Calculated properties

HSE12s gives Al23 V4 (space group P6_3/mmc, hexagonal) a theoretical energy gap of 0.0 eV. GW (G0W0 from r2SCAN) predicts that Mg3 N4 Pb1 Sr1 (space group P-1, triclinic) (P1 chemical order, 27% hetero-pairs) (remark: doubtful: a label or description may not fit the structure that was computed) has a theoretical energy gap of 1.3 eV. r2SCAN meta-GGA predicts that Ag5 Al4 (space group P6_3/mcm, hexagonal) has a D(E) averaged from about 0.4 eV below to about 0.4 eV above EF of 0.280 states/eV per atom and an energy relative to the P-1 phase of 78.75 meV/atom. DFT (PBEsol) predicts that P1 S2 Sb1 Se2 (space group P1, triclinic) has an electron band mass of 0.28 mₑ. HSE06 hybrid DFT gives Nb1 O12 Ru1 Sr8 (space group R-3, rhombohedral) a net magnetization of 0.0 μB per atom. rVV10 predicts that CH3Br (space group Cmc2_1, orthorhombic) has a volume of 13 Å3/atom. r2SCAN+D3(BJ) predicts that C4H5N2O3P (space group P2_1/c, monoclinic) has an a of 7.675 Å, a b-axis lattice constant of 11.26 Å, a length of lattice vector c of 7.185 Å, a D_calc of 1.713 g cm⁻³, a mean NN distance of 1.176 Å and a β angle of the conventional unit cell of 90.44 °. optB86b-vdW predicts that a nanosheet of Pt1 Re1 Se2 Te2 has a theoretical energy gap of 0.0 eV. DFT (PBEsol) gives Co1 Ni1 Si1 (space group Pnma, orthorhombic) (at p = 5 GPa) a theoretical energy gap of 0.0 eV. HSEsol predicts that CoNi2In3 (space group P-3m1) has a net magnetization of 0.3 μB per atom. DFT-LDA gives Al1 Nb1 Ru4 (space group F-43m, cubic) a volume of 15 Å3/atom. r2SCAN meta-GGA predicts that Ge2 Pd1 Pt1 (space group Pmn2_1, orthorhombic) ((001)-plane biaxial strain: +0.75%) has a first-shell Pt bond distance (max.) of 3.003 Å and a relative change in the (001) interplanar spacing of -0.776 %. PBEsol+DMFT predicts that Cu1 Mn3 Pt4 (space group P4/mmm, tetragonal) (remark: not the ground state) has a largest long-lived d-shell local moment in the paramagnetic state of 3.877 μB and a largest instantaneous d-shell magnetic moment of 3.990 μB. DFT (PBEsol) gives La2 Lu1 O6 Y1 (space group P-3m1, trigonal) an elastic stiffness coefficient c33 of 150.8 GPa, an elastic stiffness coefficient c44 of 29.12 GPa, a median energy of optical excitations of 7.746 eV, a Poisson's ratio from the Hill-averaged bulk and shear moduli of 0.369, a longitudinal sound velocity vl (polycrystalline) of 4.834 km s⁻¹ and a polycrystalline shear wave velocity of 2.200 km s⁻¹. DFT (PBEsol) gives Co2 Cu3 Ni1 Sn2 (space group Pm, monoclinic) (ε_[001] = +1%, uniaxial) an a of 4.610 Å, a b-axis lattice constant of 4.217 Å, a length of lattice vector c of 5.368 Å, a D_calc of 9.620 g cm⁻³, a mean NN distance of 2.548 Å and a shortest Co–neighbor distance in the first coordination shell of 2.520 Å. MS2 gives Ag1 Al1 In4 Se8 (space group P-42m, tetragonal) a hole effective mass (harmonic mean over directions) of 1.073 mₑ. rVV10 predicts that C2 Cl4 N3 P1 (space group Cmcm, orthorhombic) (at p = 1.5 GPa) has a volume of 18 Å3/atom. HSE06 hybrid DFT predicts that Ag2 Sr1 Te2 (space group I4/mmm, tetragonal) has a polycrystalline shear wave velocity of 1.362 km s⁻¹ and a Debye characteristic temperature from elastic data of 150.6 K. MVS gives TiSn3S8 (space group P3m1) (remark: doubtful) an electron band mass of 0.51 mₑ. DFT (PBEsol) gives K2ScTlBr6 (space group R3) (remark: doubtful) an electron band mass of 3.23 mₑ. PET-OMat-S (machine-learned potential) predicts that trirutile lithium hexafluorotitanate (at p = 3 GPa) has a volume of 11 Å3/atom. As measured, Li2TiF6 (P42/mnm) at ambient pressure has a volume of 10.64 Å³/atom (diffraction). Stillinger-Weber (force field) predicts that Cd6TeS5 (space group P31m) has an incompressibility of 58 GPa. AM05 predicts that Nb1 Ni4 Ru2 Si10 W1 (space group C2, monoclinic) has a D(E) averaged from about 0.4 eV below to about 0.4 eV above EF of 0.295 states/eV per atom. DFT (PBEsol) gives Al7 Ca1 Mg1 Sr1 (space group P-4m2, tetragonal) (at p = 2 GPa) a D(E) averaged from about 0.4 eV below to about 0.4 eV above EF of 0.278 states/eV per atom.